Simulation summary

hafnium tin oxide (HfSn₃O₈) (space group P4̄m2, #115) (on the lattice of HfZr3O8) was studied in GW (G0W0@PBE), where its calculated VBM–CBM gap equals 2.54 eV.

Within SevenNet-0 (machine-learned potential), cesium sodium fluoride (CsNaF₂) (space group R3̄m, #166) is found to have an atomic volume of 20.2 Å³ per atom.

Within DFT (PBE), yttrium vanadium oxide (YVO₃) (space group Pm3̄m, #221) (remark: not the ground state) is found to have an atomic volume of 11.2 Å³ per atom. When YVO3 (Pnma) is measured, the volume is 11.14 Å³/atom (diffraction).

Within BLYP, ruthenium cobalt titanium silicide (RuCo₂TiSi₄) (space group R3̄m, #166) is found to have a calculated VBM–CBM gap of 0.00 eV.

Within DFT (PBEsol), the Na-Mg-Sn compound Na₂MgSn (space group P6₃/mmc, #194) is found to have a formation enthalpy of -0.22 eV atom⁻¹.

Within DFT (PBEsol), YSn3 (space group Pm-3m) is found to have an atomic volume of 24.9 Å³ per atom.

Within DFT (PBEsol), La2Sc2Si3 (space group P-6m2) is found to have a formation enthalpy of -0.32 eV atom⁻¹.

Nb2CoAlS2 (space group Pm) was studied in DFT (PBE), where its formation enthalpy equals -0.65 eV atom⁻¹.

titanium cobalt germanide (Ti₆Co₁₆Ge₇) (space group Fm3̄m, #225) was studied in DFT (PBE), where its atomic volume equals 12.5 Å³ per atom.

Within DFT (PBEsol), K₂OsCl₄Br₂ (space group Imm2, #44) is found to have a longest Os–X distance (X = first-shell neighbor) of 2.466 Å.

lithium titanium oxide (Li₂TiO₃) (space group Immm, #71) was studied in MACE-MPA-0 (machine-learned potential), where its polycrystalline shear modulus in the Voigt-Reuss-Hill approximation equals 85.37 GPa, its Hill-averaged Young's modulus equals 208.4 GPa, its polycrystalline Poisson's ratio ν (Hill average) equals 0.221, its longitudinal wave velocity of the polycrystalline aggregate equals 8.364 km/s, its polycrystalline transverse sound velocity equals 5.006 km/s and its Debye characteristic temperature from elastic data equals 795.3 K.

rock-salt LaTe (space group Fm-3m) was studied in PW91 (remark: without LO-TO splitting), where its highest phonon wavenumber at q = 0 (without LO–TO splitting) equals 146 1/cm.

Within DFT (PBEsol), orthorhombic BaTiO₃ (remark: doubtful: it includes the strain energy of another functional's geometry) is found to have a ΔE (vs. C2221 phase) of -7.16 meV/atom.

A two-dimensional crystal of molybdenum sulfide (MoS₂) (-0.8% biaxial strain in its plane) was studied in DFT (PBE), where its valence band maximum below the vacuum level equals 5.86 eV.

Within PET-OMat-S (machine-learned potential), Ge3C (space group C2/m) is found to have a formation enthalpy of 0.42 eV atom⁻¹.

Within DFT (PBE), cubic PbTiO3 (space group Pm-3m) (started as Pmmm) is found to have a formation enthalpy of -2.29 eV atom⁻¹. Measurements on PbTiO3 (distorted CaTiO3 type, P4mm) find a formation enthalpy of -286.5 kcal/mol (298 K).

Hg₂SeTe (space group P3m1, #156) (on the lattice of Cd2SeTe) was studied in DFT (PBE) (remark: without LO-TO splitting), where its highest phonon wavenumber at q = 0 (without LO–TO splitting) equals 154 1/cm.

the Ti-Ag-Cu compound Ti₂AgCu (space group P4mm, #99) (+0.75% biaxial strain in the (001) plane) was studied in PET-OMat-S (machine-learned potential), where its strain energy equals 0.684 meV/atom and its mean in-plane normal stress in the tension-positive convention equals 0.944 GPa.

Y2InGaO6 (space group P-6m2) was studied in DFT (PBEsol), where its atomic volume equals 13.2 Å³ per atom.

Within DFT (PBE), barium titanium oxide (Ba₃Ti₃O₈) (space group C2/m, #12) (+1% uniaxial strain along [100]) is found to have a longest O–X distance (X = first-shell neighbor) of 2.069 Å and an average transverse strain of -0.214 %.

Within DFT (PBE), a two-dimensional crystal of Bi₂Sb₄Se₆Te₃ (+2.4% biaxial strain in its plane) is found to have an electron effective mass m* of 0.10 m_e.

Within MACE-MPA-0 (machine-learned potential), scandium aluminum oxide (ScAlO₃) (space group R3̄c, #167) is found to have a frequency of the lowest Γ-point optical mode (negative values denote imaginary frequencies) of -224.8 1/cm.

Within r2SCAN meta-GGA, hafnium zirconium niobium oxide (Hf₂ZrNbO₈) (space group P4̄m2, #115) (-1.5% uniaxial strain along [110]) is found to have a calculated VBM–CBM gap of 0.00 eV.

Within PET-MAD-S 1.6 (machine-learned potential), scandium gallium aluminum nitride (ScGa₂Al₃N₆) (space group Cm, #8) is found to have a frequency of the lowest Γ-point optical mode (negative values denote imaginary frequencies) of 133.4 1/cm.